Simulation summary

crystal; space group; system; method; remark; result; experiment
AgTlTe; Cmcm; -; vdW-DF3-opt2; doubtful: it includes the strain energy of another functional's geometry; formation enthalpy -0.16 eV/atom; AgTlTe (Pnma): formation enthalpy -62.8 kJ/mol (298 K, EMF)
HfTiGe₂C₄; P3m1; -; MS0; -; mean atomic volume 13.3 Å³/atom; -
Sn₂Ge₅C; Cmm2; -; PET-OMat-S (machine-learned potential); -; min. optical phonon freq. at Γ (imag. as negative) 36.07 cm⁻¹; -
Ba₂La₂Ag₂SeS₅; Cm; -; MS1; doubtful; directionally averaged hole effective mass (harmonic mean) 0.638 m_e; -
NiIn₂; Fm3̄m; -; PBEsol; -; "elastic tensor component C44 37.32 GPa; Poisson's ratio (Voigt–Reuss–Hill average) 0.311; longitudinal sound velocity vl (polycrystalline) 4.209 km/s; polycrystalline shear wave velocity 2.204 km/s; Debye temperature ΘD from the average sound velocity 274.2 K"; -
WMoIrPt; Pmmm; -; PBEsol; -; "N(E) within ~0.2 eV of EF 0.604 states/eV per atom; average Fermi velocity 4.863 10⁵ m/s; VRH shear modulus G 193.3 GPa; Young's modulus (Voigt–Reuss–Hill average) 487.0 GPa; Poisson's ratio (Voigt–Reuss–Hill average) 0.260; longitudinal sound velocity vl (polycrystalline) 5.640 km/s"; -
SrPb₄Se₅; Immm; in the SrSn₄Se₅ lattice; B3LYP; -; theoretical direct band gap 1.726 eV; -
MgCd₂ZnSe₄; Pm; -; r2SCAN+D3(BJ); -; theoretical band gap 1.62 eV; -
WMn₂Ga; Fm3̄m; -; LDA; -; mean atomic volume 12.2 Å³/atom; -
HfZrGe2O8; I-4m2; -3% biaxial strain in the (100) plane; r2SCAN+D3(BJ); -; "average high-frequency dielectric constant 4.024; static refractive index n(0) averaged over directions 2.006"; -
Pt₂CoAl₃; P4/mmm; uniaxial strain ∥ [110]: -0.75%; PET-OMAD-S (machine-learned potential); -; min. optical phonon freq. at Γ (imag. as negative) 55.12 cm⁻¹; -
AgCu₃Ga₂; P3m1; in the AgCu₃Al₂ lattice; LDA; -; N(E) within ~0.2 eV of EF 0.293 states/eV per atom; -
MoGa₂Al; I4/mmm; -; TM; -; formation enthalpy -0.21 eV/atom; -
Cs₂PbSe₂O₈; R3̄m; -; r²SCAN; -; "a 5.896 Å; length of lattice vector c 23.30 Å; mass density 5.392 g/cm³; mean nearest-neighbour distance 1.911 Å; mean separation ⟨d⟩ between selenium and its 4 closest neighbors 1.652 Å"; -
Mg₂Pt₆C; Fm3̄m; -; PBEsol; -; min. optical phonon freq. at Γ (imag. as negative) 73.78 cm⁻¹; -
La₄Y₂O₉; P3̄m1; -; DD-RSH-CAM; -; theoretical direct band gap 6.595 eV; -
V₂NiPd₅; I4/mmm; -; PBEsol; -; formation enthalpy -0.20 eV/atom; -
HgBe₃STe₃; Amm2; -; M06-2X; -; theoretical band gap 4.10 eV; -
Pb₄MgS₃Se₂; I4mm; -; PET-OMat-S (machine-learned potential); -; min. optical phonon freq. at Γ (imag. as negative) -58.28 cm⁻¹; -
AgCuGa2SeSTe2; P1; -; SevenNet-l3i5 (machine-learned potential); -; "VRH shear modulus G 16.98 GPa; Young's modulus (Voigt–Reuss–Hill average) 45.68 GPa; highest phonon frequency at q = 0 for the cell used in the calculation 287.0 cm⁻¹; excess enthalpy over a mechanical mixture of C2 AgCuGa₂Se₂Te₂ and C2 AgCuGa₂S₂Te₂ -2.121 meV/atom; Poisson's ratio (Voigt–Reuss–Hill average) 0.345; longitudinal sound velocity vl (polycrystalline) 3.642 km/s"; -
BaAl₂Si₂; P3̄m1; -; PET-OMat-S (machine-learned potential); -; mean atomic volume 24.7 Å³/atom; BaAl2Si2 (Pnma): volume 23.12 Å³/atom (10 K, diffraction)
MgTiRhAl; F4̄3m; -; LDA; -; "min. optical phonon freq. at Γ (imag. as negative) 186.8 cm⁻¹; average high-frequency dielectric constant 23.46; static refractive index n(0) averaged over directions 4.843; optical birefringence (extraordinary minus ordinary) 0.000"; -
Sr2ZnCd3Pb2Si2; C2; -; r²SCAN; -; min. optical phonon freq. at Γ (imag. as negative) -30.69 cm⁻¹; -
PtGe2; Pnnm; +3.6% uniaxial strain along [001]; HSE12; -; mean atomic volume 17.7 Å³/atom; unstrained PtGe2 (Pnnm): volume 17.39 Å³/atom (diffraction)